| Formula | Space group | System | Theory | Remark | Result | measured |
|---|---|---|---|---|---|---|
| fluoroperovskite CaCsF3 | - | - | PET-OMat-S (machine-learned potential) | - | orientation-averaged phonon thermal conductivity at 300 K 2.667 W/(m·K); average lattice thermal conductivity of the isotopically pure crystal at 300 K 2.680 W/(m·K) | - |
| NbZrHf2N4 | I-4m2 | - | r²SCAN | - | lowest zone-centre optic mode frequency (negative when imaginary) 86.39 1/cm | - |
| ZnPbS2 | P-4m2 | - | GGA-PBE | without LO-TO splitting | top zone-centre optical mode 274 1/cm | - |
| Cs2AgSbCl6 double perovskite | Fm-3m | - | r²SCAN | - | hole effective mass (harmonic mean over directions) 0.410 m0 | - |
| Al2CuAg | R3m | - | PET-OMAD-S (machine-learned potential) | - | incompressibility 101 GPa | - |
| CdBeSSe | P3m1 | -2.25% (0001) biaxial strain | PBEsol on HSE06 bands with spin–orbit coupling | - | electron mobility averaged over all directions at 300 K 382.2 cm2/V·s; mean mobility of electrons parallel to the strained plane at T = 300 K 297.6 cm2/V·s; μ_e at 300 K (⊥ strained plane) 551.3 cm2/V·s; directionally averaged hole mobility at 300 K 76.78 cm2/V·s; mean mobility of holes parallel to the strained plane at 300 K 99.58 cm2/V·s; hole mobility μ_⊥ at 300 K (perpendicular to the strain plane) 31.17 cm2/V·s | - |
| TiSiC2 | R3m | in the unit cell of GeSiC2 | r²SCAN | - | mean nearest-neighbour distance 1.731 Å; mean Ti-site bond distance (CN = 3) 1.963 Å | - |
| fcc Pb | - | - | GGA-PBEsol | - | unit-cell edge length a 4.935 Å; mass per unit volume 11.45 g/cc; mean nearest-neighbour distance 3.490 Å; minimum distance from Pb to any other atom 3.490 Å | a = 4.95 Å (fcc (A1), 293 K, 99.99% purity, X-ray diffraction), density = 11.35 g/cm³ (rolled) |
| Mo | Im-3m | - | r²SCAN | - | average volume per atom 15.6 Å³/atom | volume = 15.57 Å³/atom (diffraction) |
| Pd3Pb | Pm-3m | - | PET-OMAD-S (machine-learned potential) | - | longitudinal sound speed in the polycrystalline material 3.983 km/s; isotropic aggregate V_S 1.958 km/s; Debye characteristic temperature from elastic data 257.3 K | - |
| rhombohedral TiBaO3 | R3m | +1% (0001) biaxial strain | PET-OMAD-S+D3(BJ) (machine-learned potential) | - | average volume per atom 12.6 Å³/atom | unstrained TiBaO3 (R3m): volume = 12.84 Å³/atom (diffraction) |
| CsCl-type RhY | - | - | GGA-PBE | - | average volume per atom 20.3 Å³/atom | volume = 19.77 Å³/atom (diffraction) |